Benchmark for orthorhombic L-cysteine (C3H7NO2S)

Formation energy
- calculated, rVV10: -0.489 eV/atom
- calculated, r²SCAN+D3(BJ)-ATM: -0.486 eV/atom
- calculated, r²SCAN+D3(BJ): -0.487 eV/atom
- calculated, MACE-MPA-0+D3(BJ) (machine-learned potential): -0.601 eV/atom
- calculated, r²SCAN+rVV10: -0.462 eV/atom
- experiment: -534 kJ/mol, or -0.395 eV per atom (formation enthalpy)
- experiment: -534.1 kJ/mol, or -0.3954 eV/atom (formation enthalpy, quoted from NIST WebBook)

Volume
- calculated, rVV10: 9.399 Å³/atom
- calculated, r²SCAN+D3(BJ): 9.252 Å³/atom
- calculated, MACE-MPA-0+D3(BJ) (machine-learned potential): 9.586 Å³/atom
- calculated, r²SCAN+rVV10: 9.21 Å³/atom
- calculated, r²SCAN+D3(BJ)-ATM: 9.307 Å³/atom
- experiment: 9.40 Å³/atom (30 K, diffraction)

Band gap
- calculated, r²SCAN+D3(BJ)-ATM: 5.15 eV
- calculated, HSE12s: 6.25 eV
- calculated, mTASK: 6.59 eV
- calculated, HSE06+D3(BJ): 6.17 eV
- calculated, LDA: 4.50 eV
- calculated, rVV10: 4.47 eV
- calculated, r²SCAN+D3(BJ): 5.14 eV
- calculated, HSE06: 6.16 eV
- calculated, r²SCAN+rVV10: 5.08 eV
- experiment: 4.62 eV (optical gap, powder, UV transmission in KBr pellet)
- experiment: 4.68 eV (optical gap, powder, UV transmission in KBr pellet)